DFT (PBE) run on CdIn2S4 (Fd-3m) finished: mean atomic volume = 23.9 Å^3/atom; vs lab value: volume = 22.48 Å³/atom (diffraction)
PET-OMAD-S+D3(BJ) (machine-learned potential) run on HfSSe (P3m1) finished: mean atomic volume = 21.4 Å^3/atom
DFT (PBE) run on In2GaAs3 (I-4m2), +3% biaxial strain in the (001) plane finished: mean atomic volume = 28.4 Å^3/atom
WC run on B2 PtTi finished: mean atomic volume = 15.5 Å^3/atom; vs lab value: volume = 16.26 Å³/atom (diffraction)
DFT (r2SCAN) run on Si2GeSn (R3m), -0.5% uniaxial strain along [11-20] finished: mean atomic volume = 24.1 Å^3/atom
MACE-MPA-0 (machine-learned potential) run on MnSe (P63/mmc), +0.5% isotropic strain within the (10-10) plane finished: mean atomic volume = 20.2 Å^3/atom; vs lab value: unstrained MnSe (P63mc): volume = 24.70 Å³/atom (diffraction)
DFT (PBEsol) run on zinc-blende HgSe (F-43m) finished: mean atomic volume = 28.9 Å^3/atom; vs lab value: volume = 28.07 Å³/atom (diffraction)
DFT (LDA) run on Cd6S3Se2Te (P31m) finished: mean atomic volume = 26.8 Å^3/atom
DFT (PBE) run on merenskyite (PdTe2), -2% isotropic strain within the (0001) plane finished: mean atomic volume = 25.5 Å^3/atom; vs lab value: unstrained PdTe2 (P-3m1): volume = 23.90 Å³/atom (113 K, diffraction)
DFT (r2SCAN) run on fcc Cu finished: mean atomic volume = 11.4 Å^3/atom; vs lab value: volume = 11.81 Å³/atom (diffraction)
DFT (r2SCAN) run on NaCd2 (P63/mmc), at p = 6 GPa finished: mean atomic volume = 20.1 Å^3/atom
DFT (PBEsol) run on ordered Hf0.25Zr0.75O2 (I-42m), +1% uniaxial strain parallel to [110] finished: mean atomic volume = 11.1 Å^3/atom
DFT (PBEsol) run on ordered Ge1.5Si1.5N4 (Pm), -2% uniaxial strain parallel to [001] finished: mean atomic volume = 11.3 Å^3/atom
SevenNet-l3i5 (machine-learned potential) run on tetragonal CsO2 (I4/mmm) finished: mean atomic volume = 24.5 Å^3/atom; vs lab value: volume = 24.55 Å³/atom (diffraction)
DFT (LDA) run on ordered In0.5Ga0.5As (Fdd2) finished: mean atomic volume = 24.8 Å^3/atom
DFT (LDA) run on Pb4S3Se (R-3m), -0.8% uniaxial strain along [0001] finished: mean atomic volume = 25.0 Å^3/atom
PBE+D3(BJ) run on VMoS3Se (P3m1) finished: mean atomic volume = 17.6 Å^3/atom
DFT (PBEsol) run on Pt3CoSiGe3 (Pm) finished: mean atomic volume = 14.9 Å^3/atom
PET-OMAD-S (machine-learned potential) run on ordered Mg0.5Zn0.5F2 (Cmmm), -2.25% isotropic strain within the (001) plane finished: mean atomic volume = 11.0 Å^3/atom
DFT (PBEsol) run on TlCsGe2Cl6 (P4/mmm) finished: mean atomic volume = 27.7 Å^3/atom
DFT (LDA) run on Ga2Ag (P4/mmm) finished: mean atomic volume = 17.1 Å^3/atom
PET-MAD-S 1.6 (machine-learned potential) run on AlBNAs (R3m) finished: mean atomic volume = 12.4 Å^3/atom
PBE+D3(BJ) run on MoNbS4 (P-6m2) finished: mean atomic volume = 17.9 Å^3/atom
PET-OMat-S (machine-learned potential) run on L11 PdPt (R-3m) finished: mean atomic volume = 15.4 Å^3/atom